Computed values

In2GaP3 (space group I-4m2) by DFT-PBEsol => computed minimum direct band gap 0.763 eV
PbSnHf2O6 (space group P4/mmm, no. 123), under 9 GPa pressure by mBJ => computed minimum direct band gap 2.948 eV
Au7Ag3Sn2Bi3 (space group P3m1, no. 156), under 4.5 GPa pressure by TPSS => density of states within about 0.4 eV of the Fermi energy 0.341 states/eV per atom
Ba3ZrRu2O9 (space group P-3m1, no. 164) by DFT-PBE => average volume per atom 13.7 Å3/atom [observed: Ba3ZrRu2O9 (P63/mmc): volume = 13.76 Å³/atom (diffraction)]
ordered Hf0.25Zr0.25Ti0.5O2 (space group Pmm2, no. 25), under 5 GPa pressure by DFT-PBEsol => average volume per atom 10.1 Å3/atom
ordered In0.5Ga0.5Se (space group R3m, no. 160) by SevenNet-l3i5+D3(BJ) (machine-learned potential) => average volume per atom 26.9 Å3/atom
Al4Se3S (space group P3m1), +1.5% biaxial strain in the (0001) plane by revPBE+D3(BJ) => electron effective mass m* 0.72 m_e
bcc Ag by DFT-PBEsol => density of states within about 0.2 eV of the Fermi energy 0.279 states/eV per atom, Fermi-surface average of vF 13.77 10⁵ m/s
Mg3Cd4SeTe6 (space group Cm), -1% biaxial strain in the (001) plane by DFT-PBEsol => strain energy 1.107 meV/atom, average in-plane stress (tensile positive) -0.496 GPa
ordered Sn1.5Ge0.5C (space group P63mc, no. 186) by DFT-PBEsol => average volume per atom 19.5 Å3/atom
VW2MoSi8 (space group P2/m) by DFT-PBE => formation energy from the elements -0.40 eV per atom
ordered In0.5Al0.5P0.5As0.5 (space group Pmm2, no. 25), under +1.5% shear between [100] and [001] by DFT-PBEsol (remark: doubtful) => average high-frequency dielectric constant 10.66, static refractive index n(0) averaged over directions 3.265